{"compound": "ScSe5", "space_group": "Cmcm, No. 63", "method": "r2SCAN+rVV10", "ΔH_f [eV atom⁻¹]": -0.70}
{"compound": "RbLu(SO4)2", "space_group": "P2/c", "method": "r²SCAN", "ΔH_f [eV atom⁻¹]": -2.25}
{"compound": "Cr2MnSe6", "space_group": "C2/m, No. 12", "method": "r2SCAN+rVV10", "ΔH_f [eV atom⁻¹]": -0.68}
{"compound": "Y-211 (CuY2BaO5)", "method": "r²SCAN", "ΔH_f [eV atom⁻¹]": -2.99, "measured": "formation enthalpy -2656 kJ/mol (orthorhombic Pnma, 298 K, dissolution calorimetry)"}
{"compound": "CdCu2SiTe2Se2", "space_group": "Fmm2, No. 42", "method": "r2SCAN+rVV10", "ΔH_f [eV atom⁻¹]": -0.31}
{"compound": "TiCr3Cu2S8", "space_group": "R-3m, No. 166", "method": "r²SCAN", "ΔH_f [eV atom⁻¹]": -1.02}
{"compound": "Ga6La4O15", "space_group": "Ima2, No. 46", "method": "r²SCAN", "ΔH_f [eV atom⁻¹]": -2.78}
{"compound": "Gd2B3C2", "space_group": "Cmmm, No. 65", "method": "r²SCAN", "ΔH_f [eV atom⁻¹]": -0.55}
{"compound": "KAlTe2", "space_group": "I4/mcm", "method": "r2SCAN+rVV10", "ΔH_f [eV atom⁻¹]": -0.95}
{"compound": "ScYSi2O7", "space_group": "C2, No. 5", "method": "r²SCAN", "ΔH_f [eV atom⁻¹]": -3.47}
{"compound": "Na2Ba6Nb2O17P2", "space_group": "P-3m1, No. 164", "method": "r²SCAN", "ΔH_f [eV atom⁻¹]": -3.05}
{"compound": "ZrU2K3O9", "space_group": "P3m1, No. 156", "method": "r2SCAN+U", "ΔH_f [eV atom⁻¹]": -3.14}
{"compound": "BaGeB2S6", "space_group": "P1, No. 1", "method": "r²SCAN", "ΔH_f [eV atom⁻¹]": -0.93}
{"compound": "SrBa3Si8O8N8", "space_group": "P1, No. 1", "method": "r²SCAN", "ΔH_f [eV atom⁻¹]": -2.29}
{"compound": "PtMg2Ag3O6", "space_group": "C2/m, No. 12", "method": "r²SCAN", "ΔH_f [eV atom⁻¹]": -1.29}
{"compound": "AlAgTe2", "space_group": "Pmn2_1, No. 31", "method": "r2SCAN+rVV10", "ΔH_f [eV atom⁻¹]": -0.32}
{"compound": "Cr2TiTe4", "space_group": "C2/m", "method": "r2SCAN+rVV10", "ΔH_f [eV atom⁻¹]": -0.61}
{"compound": "testibiopalladite (PdSbTe)", "method": "r²SCAN", "ΔH_f [eV atom⁻¹]": -0.37}
{"compound": "rhombohedral CsGeCl3", "method": "r2SCAN+rVV10", "ΔH_f [eV atom⁻¹]": -1.60}
{"compound": "SiAsS3", "space_group": "C2/m", "method": "r2SCAN+rVV10", "ΔH_f [eV atom⁻¹]": -0.42}
{"compound": "Ga2SrSe4", "space_group": "Cccm, No. 66", "method": "r2SCAN+rVV10", "ΔH_f [eV atom⁻¹]": -1.23}
{"compound": "Zn2BO4H", "space_group": "P2_1, No. 4", "method": "r²SCAN", "ΔH_f [eV atom⁻¹]": -1.84, "measured": "formation enthalpy -3030 kJ/mol for Zn4B2H2O8 (powder, solution calorimetry in hydrochloric acid)"}
{"compound": "Ca7H12Cl2", "space_group": "P-6, No. 174", "method": "r²SCAN", "ΔH_f [eV atom⁻¹]": -0.98}
{"compound": "PbSr4I4", "space_group": "C2/m, No. 12", "method": "r2SCAN+rVV10", "ΔH_f [eV atom⁻¹]": -1.54}
{"compound": "LiFe(PO4)(OH)", "space_group": "P-1", "method": "r2SCAN+U", "ΔH_f [eV atom⁻¹]": -2.14}
{"compound": "ThB2C", "space_group": "R-3m, No. 166", "method": "r²SCAN", "ΔH_f [eV atom⁻¹]": -0.59}
{"compound": "Lu2Si2O7", "space_group": "P2_1/c, No. 14", "method": "r²SCAN", "ΔH_f [eV atom⁻¹]": -3.48}
{"compound": "CoSn(SO4)2", "space_group": "P-1", "method": "r2SCAN+U", "ΔH_f [eV atom⁻¹]": -1.53}
{"compound": "melilite-type V2CoK2O7", "method": "r2SCAN+U", "ΔH_f [eV atom⁻¹]": -2.26}
{"compound": "Cu2OF2", "space_group": "Ibam, No. 72", "method": "r²SCAN", "ΔH_f [eV atom⁻¹]": -1.20}
{"compound": "Nb2LiO5", "space_group": "Cmcm, No. 63", "method": "r²SCAN", "ΔH_f [eV atom⁻¹]": -2.75}
{"compound": "beta-ZrNBr", "method": "r2SCAN+rVV10", "ΔH_f [eV atom⁻¹]": -1.94}